Simulation summary

| formula | space group | system | experimental value | functional | result |
|---|---|---|---|---|---|
| TiNb | I4/mmm | - | - | r2SCAN meta-GGA | unit cell dimension a 4.653 Å; c-axis lattice parameter 12.97 Å; density ρ 6.660 g/cm³; average nearest-neighbor distance 2.816 Å; minimum interatomic distance 2.796 Å |
| wolframite-type MgWO4 | P2/c | Te substituting for W, 1 in 4 | - | r2SCAN meta-GGA | unit cell dimension a 4.681 Å; b lattice parameter 5.662 Å; c-axis lattice parameter 4.957 Å; average nearest-neighbor distance at the 6-coordinate dopant site 1.938 Å; lattice volume change on a per-atom basis 0.035 % |
| Zn2SiO4 phase II | - | - | a = 7.007, c = 6.464 Å (diffraction structure refinement); Zn2SiO4 (willemite, R-3): density 3.9 g/cm³ | HSE06 hybrid DFT | unit cell dimension a 7.039 Å; c-axis lattice parameter 6.474 Å; density ρ 4.614 g/cm³; average nearest-neighbor distance 1.732 Å; average nearest-neighbor distance around Si (CN = 4) 1.636 Å |
| orthorhombic PtAgF4 | Fmmm | cadmium at the silver position, on 1 of 4 sublattice sites | - | DFT (PBEsol) | unit cell dimension a 7.980 Å; b lattice parameter 8.038 Å; c-axis lattice parameter 10.44 Å; average nearest-neighbor distance at the 8-coordinate dopant site 2.343 Å; lattice volume change on a per-atom basis -0.786 % |
| tetragonal Hg2GeSiAs4 | I-4 | - | - | r2SCAN meta-GGA | unit cell dimension a 5.955 Å; c-axis lattice parameter 11.19 Å |
| 1T-PtS2 | P-3m1 | Zn substituting for Pt, 1 in 9 | - | r²SCAN+rVV10 | unit cell dimension a 3.563 Å; c-axis lattice parameter 4.996 Å; average nearest-neighbor distance at the 6-coordinate dopant site 2.459 Å; lattice volume change on a per-atom basis -3.268 % |
| tetragonal SnO | - | silicon at the tin position, on 1 of 16 sublattice sites | - | r²SCAN+rVV10 | unit cell dimension a 3.765 Å; c-axis lattice parameter 4.708 Å; average nearest-neighbor distance at the 4-coordinate dopant site 1.882 Å; lattice volume change on a per-atom basis -2.661 % |
| tetragonal CuIn2AsTe2 | I-4m2 | - | - | r2SCAN meta-GGA | unit cell dimension a 4.383 Å; c-axis lattice parameter 18.57 Å |
| tetragonal IrCoGa2 | P4/mmm | copper at the cobalt position, on 1 of 8 sublattice sites | - | DFT (PBEsol) | unit cell dimension a 2.962 Å; c-axis lattice parameter 5.798 Å; average nearest-neighbor distance at the 8-coordinate dopant site 2.521 Å; lattice volume change on a per-atom basis 0.664 % |
| monoclinic NbW3Se6Te2 | Pm | - | - | r²SCAN+rVV10 | unit cell dimension a 5.884 Å; b lattice parameter 3.402 Å; c-axis lattice parameter 13.37 Å |
| tetragonal YC2 | I4/mmm | S substituting for C, 3.12% S | - | r2SCAN meta-GGA | unit cell dimension a 3.679 Å; c-axis lattice parameter 6.247 Å; average nearest-neighbor distance at the doped site 1.708 Å; lattice volume change on a per-atom basis 1.185 % |
| orthorhombic Ca2SnO4 | Pbam | manganese at the tin position, on 1 of 8 sublattice sites | - | HSE06 hybrid DFT | unit cell dimension a 5.725 Å; b lattice parameter 9.695 Å; c-axis lattice parameter 3.239 Å; average nearest-neighbor distance at the 6-coordinate dopant site 1.961 Å; lattice volume change on a per-atom basis -1.314 % |